Ta₇Pt in I4/mmm, -0.5% uniaxial strain along [100] by WC -> near-Fermi-level density of states (DOS, window half-width ≈ 0.2 eV) 0.705 states/eV per atom
coloradoite (mercuric telluride), at 2 GPa by Stillinger-Weber (force field) -> average volume per atom 32.2 Å³/atom; vs measured: HgTe (F-43m) at ambient pressure: volume = 33.50 Å³/atom (diffraction)
K₄AuBr₂Cl in P2/m by r²SCAN -> ε(0) 5.2
NbWAl in Cmcm by PET-OMat-S (machine-learned potential) (remark: without LO-TO splitting) -> highest optical phonon frequency at Γ 334 cm-1
stannite Cu2ZnGeSe4 in I-42m by PBEsol0 -> computed lowest direct band-gap energy E_dir 1.567 eV; vs measured: Cu2ZnGeSe4 (I-4): band gap = 1.38 eV (powder, diffuse reflectance)
Ca₂ZnGa in Fm3̄m by WC (remark: without LO-TO splitting) -> highest optical phonon frequency at Γ 195 cm-1
AcRhH₆ in R3̄m by revTPSS -> computed VBM–CBM gap 2.52 eV
Ba₂SnO₄ (dibarium stannate) in Pbam, on the lattice of Ba2PtO4 by HSE06 (remark: without LO-TO splitting) -> highest optical phonon frequency at Γ 610 cm-1
ScInTe₂ in R3̄m by PBEsol -> elastic-constant Debye temperature TD 218.8 K
In3GaTeSe2S in Cm by r²SCAN+D3(BJ) -> ρ 5.173 g cm⁻³, average nearest-neighbor distance 2.569 angstrom, cell length a 17.33 angstrom, b lattice parameter 3.979 angstrom, unit-cell edge length c 6.901 angstrom, angle β between the conventional lattice vectors a and c 99.08 degrees
Si2C3 in I-4m2 by LDA -> computed lowest direct band-gap energy E_dir 1.570 eV
TiNb₂CN₂ in P3̄m1 by r²SCAN -> phonon-limited basal-plane resistivity at 300 K 40.85 uOhm cm, phonon-limited resistivity along the c axis at 300 K 42.43 uOhm cm, electron-phonon coupling strength λ 1.613, electron mean free path at 300 K 1.724 nm
ZrIn₂Ga in I4/mmm, at 1.5 GPa by PBEsol (remark: without LO-TO splitting) -> highest optical phonon frequency at Γ 197 cm-1
TiZn in P4/mmm by vdW-DF2 -> net spin moment 0.00 μB per atom
Zr₂MnCo₆Sn₃ in Immm by r²SCAN+rVV10 -> net spin moment 0.75 μB per atom
GaAl7N4P4 in R3m by SOGGA11 (remark: doubtful: it includes the strain energy of another functional's geometry) -> ΔEf -0.67 eV/atom
Sc₂Sn in P6₃/mmc by HSE06 -> average volume per atom 22.5 Å³/atom
Li₂Hg₂TeSe in C2/m by r²SCAN -> average volume per atom 26.6 Å³/atom
trigonal barium silicide in P3̄m1, +1.5% biaxial strain in the (0001) plane, other dimensions held by HSE06 -> near-Fermi-level density of states (DOS, window half-width ≈ 0.2 eV) 0.200 states/eV per atom, average vF 6.122 10⁵ m/s, E(ε) − E(0) 5.333 meV atom⁻¹, average in-plane stress (tensile positive) 2.186 GPa
CaMgAu₂ in P4/mmm by PET-MAD-S 1.6 (machine-learned potential) -> Voigt–Reuss–Hill shear modulus 25.65 GPa, Young's modulus E in the Hill approximation 68.04 GPa, elastic constant C11 83.64 GPa, elastic constant C12 52.72 GPa, elastic constant C13 54.32 GPa, elastic constant C33 101.4 GPa
CdHgZn₂Te₂Se₂ in Cm by PBEsol -> average volume per atom 28.1 Å³/atom
ScPdCuZn in F4̄3m by HSE06 -> lowest q = 0 optical phonon frequency ν_opt (minus sign if imaginary) 99.31 cm-1
Na₂Mg₂SbP in P4/nmm, 2 + 2 superlattice by r²SCAN -> ΔEf -0.69 eV/atom
RbGaGe in P6₃/mmc by HSE06 -> computed VBM–CBM gap 0.64 eV